First-principles data

PBE gives Co5 Ti1 (R32, No. 155) (remark: doubtful) a calculated density of 8.339 g/cc, a nearest-neighbor distance averaged over all atoms of 2.486 Å, an a-axis length of 4.399 Å, a c of 12.21 Å, an average bond length from Ti to its 12 closest atoms of 2.530 Å and an average bond length from Co to its 12 closest atoms of 2.523 Å.
Experiment gives bulk RuGe (B20 cubic, P213) a band gap of 0.15 eV (ceramic, electrical resistivity). LDA gives the (0 0 1) facet of B20 RuGe (P213, No. 198) (12.2 Å film) a calculated bandgap energy of 0.0 eV.
PBEsol predicts that the (010) surface of VWSi4 (Cmmm) (3.9 Å film) has a surface energy σ of 2.5 J/m^2.
Experimentally, SiC (3C, F-43m) has a Debye temperature of 1200 K (quoted as acoustic-phonon Debye temperature, approximate). Tersoff (force field) predicts that 2H-SiC (P63mc) has a ΘD (elastic) of 1135 K.
PBE gives the (0 0 1) facet of reidite (ZrSiO4) (I41/a, No. 88) (13.3 Å film) a nearest-neighbor distance averaged over all atoms of 1.744 Å, a separation of the film's two opposite outermost atomic planes of 12.35 Å and a minimum nearest-neighbour distance of 1.666 Å.
PBE predicts that the (1 1 1) facet of Mn (Fm-3m, No. 225) (10.1 Å film) (remark: doubtful) has an electronic DOS in a window of about ±0.2 eV centered on the Fermi energy of 1.277 states/eV per atom.
As measured, InP (F-43m) has an ionisation energy of 5.7 eV (sum of gap and electron affinity). LDA gives the (10-10) facet of wurtzite InP (14.2 Å film) a valence band maximum below the vacuum level of 5.3 eV.
r2SCAN+D3(BJ) predicts that Cu1 O2 Sn1 (P4mm, No. 99) has an electronic DOS in a window of about ±0.2 eV centered on the Fermi energy of 0.235 states/eV per atom and a ⟨vF⟩ of 5.190 10⁵ m/s.
r2SCAN gives the (111) surface of L12 Fe3Pd (Pm-3m) (6.5 Å film) a work function φ of 4.7 eV.
Measurements on MgCrO4 (phase not stated) find a formation enthalpy of -318.3 kcal/mol. PBE predicts that MgCrO4 (Cmcm) (remark: doubtful: it includes the strain energy of another functional's geometry) has an E_form of -2.1 eV/atom.
revPBE predicts that the (1 0 0) facet of matlockite-type YOCl (9.8 Å film) (remark: doubtful: it includes the strain energy of another functional's geometry) has a surface energy σ of 0.6 J/m^2.
PBE+D3(BJ) gives the P_S defect in Nb1 S1 Se1 (R3m, No. 160) (8.33% P) an a-axis length of 3.390 Å, a c of 18.03 Å, a mean dopant–neighbour distance over the 3 closest atoms of 2.447 Å and a volume change per atom of 1.278 %.